{"compound": "Au2TlRbSe2", "space_group": "Amm2", "method": "r2SCAN+rVV10", "electron DOS effective mass [m_e]": 1.4, "effective density of states for electrons at room temperature [per cm³]": 4e+19, "energy separation to the next conduction band [eV]": 1.30, "hole effective mass [m_e]": 0.96, "valence-band density-of-states effective mass [m_e]": 2.2, "300 K effective density of valence-band states NV [per cm³]": 8.2e+19}
{"compound": "Sn2Co3Se2", "space_group": "R-3m", "method": "r2SCAN", "absorption cross section per unit volume of a small sphere in water from 400 to 700 nm [μm²/μm³]": 10, "absorption cross section per unit volume of a small sphere in water from 700 to 1350 nm [μm²/μm³]": 4.3}
{"compound": "Zn9Ag2Y3", "space_group": "Immm", "method": "r2SCAN", "interband part of Im ε(ω) at a photon energy of 0.5 eV": 77, "interband part of Im ε(ω) at a photon energy of 0.75 eV": 57, "interband part of Im ε(ω) at a photon energy of 1 eV": 44, "interband part of Im ε(ω) at a photon energy of 1.25 eV": 36, "interband part of Im ε(ω) at a photon energy of 1.5 eV": 28, "interband part of Im ε(ω) at a photon energy of 2 eV": 18}
{"compound": "InAgLiF6", "space_group": "P4_2nm", "method": "r2SCAN", "average on-site plus induced spin moment μs per Ag [Bohr magnetons]": 1}
{"compound": "LaRh3Si7", "space_group": "R-3c", "method": "r2SCAN", "CIELAB lightness": 76, "CIELAB a*": -1, "b* (CIELAB color)": -2, "metric chroma C*ab": 3}
{"compound": "Ac2CeNa3S6", "space_group": "C2/m", "method": "r2SCAN+rVV10 shifted to the HSE06 gap", "refractive index at 589 nm normal to the ab plane": 2.02, "refractive index n along [010] at λ = 589 nm": 2.11, "na(589 nm)": 2.12}
{"compound": "In3Pd2Ir", "space_group": "Cmmm", "method": "r2SCAN", "volume [A^3/atom]": 17.2}
{"compound": "CaScMg2Au4", "space_group": "R-3m", "method": "r2SCAN", "interband part of Im ε(ω) at a photon energy of 0.5 eV": 118, "interband part of Im ε(ω) at a photon energy of 0.75 eV": 53, "interband part of Im ε(ω) at a photon energy of 1 eV": 26, "interband part of Im ε(ω) at a photon energy of 1.25 eV": 13, "interband part of Im ε(ω) at a photon energy of 1.5 eV": 8.4, "interband part of Im ε(ω) at a photon energy of 2 eV": 6.8}
{"compound": "Np3PaRb4Te8", "space_group": "R-3m", "method": "r2SCAN+rVV10", "volume [A^3/atom]": 38.3}
{"compound": "Rh7Y3P4", "space_group": "C2/m", "method": "r2SCAN", "shortest Rh–P bond length [angstrom]": 2.36, "shortest Y–P bond length [angstrom]": 2.85, "shortest Y–Rh bond length [angstrom]": 2.87}
{"compound": "Pd3BaO4", "space_group": "Pm-3n", "method": "r2SCAN", "B/G": 2.22, "speed of longitudinal sound waves [km s⁻¹]": 5.60, "shear sound velocity [km s⁻¹]": 2.97, "mean sound velocity vm [km s⁻¹]": 3.32, "Debye temperature [K]": 417, "theoretical minimum κL [W/m-K]": 1.1}
{"compound": "C15H9NO3", "space_group": "P2_1", "method": "r2SCAN+rVV10", "E_hull [meV per atom]": 409, "crystal binding energy relative to isolated atoms [eV atom⁻¹]": 5.35, "crystal density [g/cc]": 1.48}
{"compound": "Pd2GdGe", "space_group": "Pnma", "method": "r2SCAN", "volume [A^3/atom]": 18.5}
{"compound": "Bi2Ba6AsN", "space_group": "P2_1/c", "method": "r2SCAN+rVV10", "hole effective mass perpendicular to the ab plane [m_e]": 0.73, "mh* (∥ b) [m_e]": 1.1, "hole effective mass along the a axis [m_e]": 1.3}
{"compound": "triclinic MoZnO4", "method": "r2SCAN + spin-orbit coupling", "r2SCAN+SOC band gap [eV]": 3.90, "experiment": "optical gap 3.96 eV (roughly, as the cut-off of a 2 mm thickness, at an unstated temperature, by optical transmission, on a single crystal)"}
{"compound": "PuUO4", "space_group": "R-3m", "method": "r2SCAN+U", "shortest U–O bond length [angstrom]": 2.16, "shortest Pu–O bond length [angstrom]": 2.43}
{"compound": "GaZn3", "space_group": "P2_1/m", "method": "r2SCAN", "interband part of Im ε(ω) at a photon energy of 0.5 eV": 52, "interband part of Im ε(ω) at a photon energy of 0.75 eV": 40, "interband part of Im ε(ω) at a photon energy of 1 eV": 26, "interband part of Im ε(ω) at a photon energy of 1.25 eV": 24, "interband part of Im ε(ω) at a photon energy of 1.5 eV": 29, "interband part of Im ε(ω) at a photon energy of 2 eV": 37}
{"compound": "ScMgCsBr6", "space_group": "P312", "method": "r2SCAN+rVV10", "shortest Sc–Br bond length [angstrom]": 2.65, "shortest Mg–Br bond length [angstrom]": 2.67, "shortest Cs–Br bond length [angstrom]": 3.56}
{"compound": "BaBSe3", "space_group": "C2/m", "method": "r2SCAN+rVV10", "reflectance dip wavelength [nm]": 460, "minimum reflectance of the dip [%]": 12}
{"compound": "Ta2Ru3Rh3", "space_group": "Pmmm", "method": "r2SCAN", "bulk elastic modulus [GPa]": 292}
{"compound": "Zn2AuIr", "space_group": "I4/mmm", "method": "r2SCAN", "average Bader charge of Ir [e]": -0.72, "average Bader charge of Au [e]": -0.52, "average Bader charge of Zn [e]": 0.62}
{"compound": "Hf2AlGe", "space_group": "P21/m", "method": "r2SCAN", "R at λ = 450 nm [%]": 46, "R at λ = 550 nm [%]": 48, "R at λ = 633 nm [%]": 47, "R at λ = 650 nm [%]": 47}
{"compound": "Ti5RuRh4", "space_group": "P4/mmm", "method": "r2SCAN", "mean imaginary part of the interband dielectric function from 800 to 2500 nm": 25}
{"compound": "Ga2MgSr3", "space_group": "P4/mmm", "method": "r2SCAN", "ε1 at 633 nm": -9.4, "imaginary part of the dielectric constant at a wavelength of 633 nm": 11}